First-principles data

Task: estimate the r2SCAN meta-GGA result for AgInGa4S4Se4 (space group P-42m, #111).
Answer: V/N 24.2 Å³ per atom

Task: estimate the DFT-LDA result for Cs5H3F2 (space group C2/m) (-1.2% biaxial strain in the (001) plane).
Answer: V/N 25.7 Å³ per atom

Task: estimate the r2SCAN meta-GGA result for TiWV2Ge2 (space group P4mm).
Answer: V/N 14.6 Å³ per atom

Q: What does PBEsol+D3(BJ) give for InAlO3 (space group R3m)?
A: The V/N is 10.9 Å³ per atom.

Task: estimate the HISS result for AgIn2SnBi (space group P3m1, #156).
Answer: V/N 27.4 Å³ per atom

Q: What does revM06 give for YRhH6 (space group R-3m, #166)?
A: The V/N is 8.3 Å³ per atom.

Q: What does r2SCAN meta-GGA give for Hg3ZnSTe3 (space group R3m, #160) ((11-20) plane strained biaxially by -1.2%)?
A: The V/N is 30.7 Å³ per atom.

Q: What does PET-OMat-S (machine-learned potential) give for NbCo2B4 (space group Immm)?
A: The V/N is 8.6 Å³ per atom.

Task: estimate the r²SCAN+D3(BJ)-ATM+SOC result for YVS4 (space group P-1, #2).
Answer: V/N 24.6 Å³ per atom

Q: What does SevenNet-l3i5 (machine-learned potential) give for VCrO2 (space group R-3m, #166) (remark: not the ground state; doubtful: it relaxed to a cell whose proportions differ from the given one's by over 8%)?
A: The V/N is 11.8 Å³ per atom.

Q: What does r²SCAN+rVV10 give for W2IrNi (space group Pmmm)?
A: The V/N is 14.0 Å³ per atom.

Task: estimate the DFT-LDA result for germanium carbide (space group P-6m2, #187) ((0001) plane strained biaxially by -3%).
Answer: V/N 11.3 Å³ per atom

Task: estimate the MACE-MPA-0+D3(BJ) (machine-learned potential) result for BaSr2Hf3O9 (space group P4/mmm, #123).
Answer: V/N 14.2 Å³ per atom

Task: estimate the r²SCAN+rVV10 result for WSTe (space group R3m, #160) (external pressure of 2 GPa).
Answer: V/N 20.8 Å³ per atom

Q: What does r2SCAN meta-GGA give for KCdBiCl6 (space group P312, #149)?
A: The V/N is 31.5 Å³ per atom.

Task: estimate the optB88-vdW result for ZnInAsSe (space group R3m, #160).
Answer: V/N 26.7 Å³ per atom

Task: estimate the r²SCAN+rVV10 result for WTiSe3Te (space group P3m1).
Answer: V/N 22.5 Å³ per atom

Q: What does HSE06 hybrid DFT give for Zn4Cd2Te5Se (space group Cm, #8)?
A: The V/N is 30.0 Å³ per atom.

Q: What does r2SCAN meta-GGA give for Cd2Sn2S3Se (space group R3m, #160)?
A: The V/N is 23.0 Å³ per atom.

Q: What does r2SCAN meta-GGA give for InGaS2 (space group Pmn21, #31) (under uniaxial strain of -1.6% in the [010] direction)?
A: The V/N is 23.1 Å³ per atom.

Task: estimate the EAM (force field) result for WAl (space group I41/amd, #141) (remark: doubtful).
Answer: V/N 17.3 Å³ per atom

Task: estimate the PET-OMat-S (machine-learned potential) result for spinel CdIn2O4 (space group Fd-3m) (+0.5% uniaxial strain along [001]).
Answer: V/N 14.5 Å³ per atom
In experiments on unstrained CdIn2O4 (Fd-3m), the volume is 13.75 Å³/atom (diffraction).

Task: estimate the optPBE-vdW result for PdGeS4 (space group P2/m, #10) (external pressure of 8 GPa).
Answer: V/N 17.5 Å³ per atom

Q: What does r2SCAN meta-GGA give for GaInF4 (space group C2/c, #15)?
A: The V/N is 14.2 Å³ per atom.